DFT results

Hf2CN [P4/mmm, no. 123]
functional: PET-OMat-S (machine-learned potential)
ΔE relative to the Pmm2 configuration: -1.239 meV atom⁻¹

Al5Sb3As2 [C2, no. 5]
functional: MACE-MPA-0+D3(BJ) (machine-learned potential)
lowest ω_opt(Γ) (< 0 if imaginary): 86.41 cm-1

Ta4AlW5 [P4/mmm], +2.4% biaxial strain in the (100) plane
functional: MS1
calculated electronic band gap: 0.00 eV

anti-Ruddlesden–Popper Ca4As2O
functional: HSE06 hybrid DFT
lattice constant a: 4.545 Å
unit-cell edge length c: 15.43 Å
calculated density: 3.398 g/cm^3
mean nearest-neighbour (NN) spacing: 2.575 Å
shortest O–neighbor distance in the first coordination shell: 2.273 Å
d_max from O to its first coordination shell: 2.273 Å
observed: a = 4.537 Å

Mg2SO4 [P2/c, no. 13]
functional: r2SCAN+D3(BJ)
calculated density: 2.300 g/cm^3
mean nearest-neighbour (NN) spacing: 1.639 Å
lattice constant a: 5.866 Å
cell length b: 4.413 Å
unit-cell edge length c: 8.071 Å
β angle of the conventional unit cell: 90.77 °

V2Cu3Ni3 [Pmmm, no. 47]
functional: GGA-PBEsol
atomic volume: 11.6 Å3/atom

MnNiGe [P6_3/mmc, no. 194]
functional: r2SCAN meta-GGA
average DOS within approximately ±0.2 eV of the Fermi level: 0.525 states/eV per atom
spin polarisation of the electronic states near the Fermi level: -30.43 %
maximum site-projected spin moment: 3.849 μB

W2TiS6 [P-6m2, no. 187]
functional: optB86b-vdW
average DOS within approximately ±0.2 eV of the Fermi level: 0.191 states/eV per atom